{"compound": "ZnPbSe2", "space_group": "#166", "method": "PET-OMAD-S (machine-learned potential)", "elastic constant C44 [GPa]": 26.01, "Poisson's ratio (Hill average)": 0.353, "longitudinal speed of sound in a polycrystal [km/s]": 3.372, "transverse speed of sound in a polycrystal [km/s]": 1.606, "elastic Debye temperature [K]": 189.4}
{"compound": "LaMnSi2", "space_group": "#63", "system": "(010)-plane biaxial strain: +2%, cell clamped out of plane", "measured": "LaMnSi2 (Cmcm): net moment = 0.45 μB/atom (extrapolated to infinite field, at 4.2 K, by magnetic measurements, on a polycrystal)", "method": "PBEsol", "net moment [μB/atom]": 0.45}
{"compound": "SrC2N2Te2", "space_group": "C2/c", "method": "PBEsol", "calculated smallest direct gap [eV]": 2.195}
{"compound": "Ti4WCN4", "space_group": "P3m1", "method": "PET-OMat-S (machine-learned potential)", "volume [Å³/atom]": 10.1}
{"compound": "LaBiAl2O6", "space_group": "#121", "system": "at a pressure of 1.5 GPa", "method": "HSE06+D3(BJ)", "calculated smallest direct gap [eV]": 3.923}
{"compound": "WMo2N3", "space_group": "P63/mmc", "method": "PET-MAD-S 1.6 (machine-learned potential)", "energy of formation [eV/atom]": -0.45}
{"compound": "ordered In0.5Ga0.5S", "space_group": "#160", "system": "-1% (0001) biaxial strain", "method": "MACE-MPA-0+D3(BJ) (machine-learned potential)", "lowest optical phonon at the zone centre (negative if imaginary) [cm⁻¹]": 64.84}
{"compound": "hexagonal perovskite NaBa3Ru2O9", "method": "WC", "remark": "not the ground state; doubtful: it includes the strain energy of another functional's geometry", "energy of formation [eV/atom]": -2.02}
{"compound": "Hf2TiTaSi4", "space_group": "Pmmm", "system": "at 12 GPa", "method": "PBE", "volume [Å³/atom]": 15.2}
{"compound": "calcium chloride (CaCl2)", "system": "atomically thin sheet, in-plane uniaxial ε = +3%, ⊥ shortest lattice translation", "method": "PBEsol", "ionization energy [eV]": 8.10}
{"compound": "Al8As7Bi", "space_group": "#25", "method": "PET-OMat-S (machine-learned potential)", "bulk modulus [GPa]": 62}
{"compound": "LiIrIn2", "space_group": "#225", "measured": "volume = 16.88 Å³/atom (diffraction)", "method": "LDA", "volume [Å³/atom]": 16.4}
{"compound": "CdSnHg2S4", "space_group": "#47", "method": "PET-MAD-S 1.6 (machine-learned potential)", "bulk modulus [GPa]": 68}
{"compound": "CoAgSi2", "space_group": "Pmn21", "method": "PET-OMat-S (machine-learned potential)", "lowest optical phonon at the zone centre (negative if imaginary) [cm⁻¹]": 52.68}
{"compound": "W2Re2Se7Te", "space_group": "#6", "system": "+1.5% [100] uniaxial strain", "method": "PBE+D3(BJ)", "lattice constant a [Å]": 5.902, "lattice constant b [Å]": 3.229, "lattice constant c [Å]": 12.92, "density [g/cm³]": 9.578, "mean distance to the nearest neighbour [Å]": 2.537, "shortest distance from Se to its first shell of neighbours [Å]": 2.477}
{"compound": "chromium trifluoride (CrF3)", "space_group": "#167", "system": "+1.2% (0001) biaxial strain", "measured": "unstrained CrF3 (VF3 type, R-3c): a = 4.989, c = 13.219 Å; unstrained CrF3 (rhombohedral, R-3c): density = 3.8 g/cm³", "method": "PBEsol", "lattice constant a [Å]": 4.993, "lattice constant c [Å]": 13.10, "density [g/cm³]": 3.838, "mean distance to the nearest neighbour [Å]": 1.907, "shortest distance from F to its first shell of neighbours [Å]": 1.907, "longest distance from F to its first shell of neighbours [Å]": 1.907}
{"compound": "Mg3CdZn4Se8", "space_group": "#6", "method": "PBE", "calculated band gap [eV]": 1.41}
{"compound": "Rb2SnBr4Cl2", "space_group": "#139", "method": "AM05", "energy of formation [eV/atom]": -1.44}
{"compound": "CdPbSSe", "space_group": "#160", "method": "PET-MAD-S 1.6 (machine-learned potential)", "remark": "without LO-TO splitting", "top optical phonon [cm-1]": 207}
{"compound": "BFO (BiFeO3)", "space_group": "#12", "measured": "BiFeO3 (R3c): ordered moment = 3.9 μB (for Fe, give or take 0.2, including the spin that spreads onto neighbouring oxygen, at 5 K, by inelastic neutron scattering, on a single crystal)", "method": "r2SCAN", "remark": "not the ground state", "largest spin moment on one atom [μB]": 3.939}
{"compound": "SrCaTi2O6", "space_group": "I-42m", "method": "PBEsol", "calculated smallest direct gap [eV]": 2.245}
{"compound": "FeZn3O4", "space_group": "#31", "method": "PBE+U", "lattice constant a [Å]": 6.701, "lattice constant b [Å]": 5.689, "lattice constant c [Å]": 5.298}
{"compound": "Ni2AlFe", "space_group": "#123", "system": "+3% [001] uniaxial strain", "method": "r2SCAN", "net moment [μB/atom]": 0.96}
{"compound": "ordered ZnS0.5Se0.5", "space_group": "#115", "system": "+1% (001) biaxial strain", "method": "Stillinger-Weber (force field)", "volume [Å³/atom]": 21.7}